At the DFT (r2SCAN) level, orthorhombic Cd3STe2 (Imm2, no. 44) shows a lowest Γ-point phonon frequency excluding acoustic modes (imaginary reported as negative) of 36.48 cm^-1.
According to DFT-PBEsol, cubic Rh4TiHf3Sb4 (P-43m, no. 215) has a conduction-band effective mass of 0.63 m_0.
According to DFT (r2SCAN), hexagonal Ti2Se (P63/mmc, no. 194) has an average volume per atom of 18 Å³/atom. When Ti2Se (Pnnm) is measured, the volume is 16.46 Å³/atom (diffraction).
At the DFT-PBEsol level, rhombohedral Zn3Cd4S5Te2 (R3m, no. 160) ((0001)-plane biaxial strain: -1%) (remark: without LO-TO splitting) shows a top zone-centre optical mode of 320 cm^-1.
At the hybrid DFT (HSE06) level, LuMoO4I (C2/m) shows a ΔEf of -2.3 eV per atom.
At the DFT-PBEsol level, NaIrS2 (R-3m) shows a C13 of 43.95 GPa, a C33 of 74.99 GPa, a C44 of 26.85 GPa, a ν_VRH of 0.282, a speed of sound (longitudinal, polycrystalline) of 4.374 km/s and a S-wave velocity of the polycrystalline material of 2.411 km/s.
According to DFT (r2SCAN), rhombohedral SnCdPb2S4 (R-3m, no. 166) (remark: without LO-TO splitting) has a top zone-centre optical mode of 248 cm^-1.
According to DFT-PBEsol, alpha-PbO2-type calcium chloride has a calculated lowest direct band-gap energy E_dir of 5.641 eV. When CaCl2 (Pnnm) is measured, the band gap is 10.5 eV (single crystal, XPS and quantum yield).